DFT results

Na2NiBr5 (I4mm, No. 107) / LDA / largest local spin magnetic moment μ_spin: 0.593 μ_B
Hf2RuAu (Fm-3m, No. 225) / LDA / ΔEf: -0.49 eV per atom
MgCd4SSe4 (R3m, No. 160) / HSE06 / computed Eg^dir: 1.775 eV / hole effective mass mh* harmonically averaged over directions: 0.368 m_e
Ta4W4CuRu (Cmmm, No. 65) / r²SCAN / crystal density: 16.68 g/cm³ / average distance from each atom to its closest neighbor: 2.735 Å / cell parameter a: 4.524 Å / unit-cell edge length b: 15.80 Å / cell parameter along the c axis: 4.523 Å / mean Ru–neighbor distance (8 nearest neighbors): 2.736 Å
BeCdZn2Te4 (R3m, No. 160) / SevenNet-0 (machine-learned potential) / V/N: 29.3 Å3/atom
La2IrRh (Fm-3m, No. 225) / PET-OMat-S (machine-learned potential) (remark: without LO-TO splitting) / highest phonon wavenumber at q = 0 (without LO–TO splitting): 117 cm^-1
Ga2Al2B3P7 (Imm2, No. 44) / SevenNet-0 (machine-learned potential) / ΘD (elastic): 430.1 K
SnSi3 (P2/m, No. 10) / PBEsol / V/N: 23.3 Å3/atom
alpha-ZnP2 (P43212), -2.25% uniaxial strain along [001] / PBEsol (remark: doubtful) / orientationally averaged electronic relative permittivity εr,∞: 10.37 / zero-frequency electronic refractive index (directional average): 3.221 [lab value: unstrained ZnP2 (P41212): refractive index = 3.28 (single crystal, at 632.8 nm, in the basal plane, 293 K)]
KLiHgTe2 (I-4m2) / HSE06 / electron band mass: 0.14 m_e
Sc2ZnAl3 (R-3m, No. 166) / LDA (remark: doubtful: it includes the strain energy of another functional's geometry) / ΔEf: -0.49 eV per atom
NiZnAl (Imma, No. 74) / HSE06 / DOS near EF (about ±0.2 eV): 0.307 states/eV per atom
Bi3InS6 (R3m, No. 160) / LDA / ΔEf: -0.62 eV per atom
K2TiH6 (P-62m, No. 189), on the lattice of K2HfH6 / HSE06 / computed Eg: 3.74 eV
Ga4AlInN2As4 (P1, No. 1) / HSE06 / computed Eg: 0.00 eV
Ag8BC3 (Pm-3m, No. 221) / r²SCAN / DOS near EF (about ±0.4 eV): 0.488 states/eV per atom
ScGaAlN3 (Imm2), -3% biaxial strain in the (001) plane, other dimensions held / LDA / computed Eg^dir: 1.644 eV
Ga2S2Te (Cc), -3% uniaxial strain along [100] / B1WC / computed Eg^dir: 2.642 eV
IrPt4 (I4/m), +2% uniaxial strain along [110] / PBEsol / DOS near EF (about ±0.2 eV): 1.534 states/eV per atom / elastic strain energy: 4.295 meV atom⁻¹ / σ_uniaxial (tensile > 0): 4.366 GPa
Ga3AlP3Sb (R3m) / LDA / V/N: 21.7 Å3/atom
Ir2Si3 (P-3m1, No. 164) / r²SCAN / ΔEf: -0.45 eV per atom
Lu2O3 (Pnma) / r²SCAN / computed Eg: 3.29 eV [lab value: Lu2O3 (Ia-3): band gap = 5.5 eV]
ZnWN2 (P6_3/mmc, No. 194) / r²SCAN / hole effective mass mh* harmonically averaged over directions: 0.644 m_e
ZrGeO4 (Cmmm), +0.75% biaxial strain in the (001) plane / SG4 / computed Eg: 1.36 eV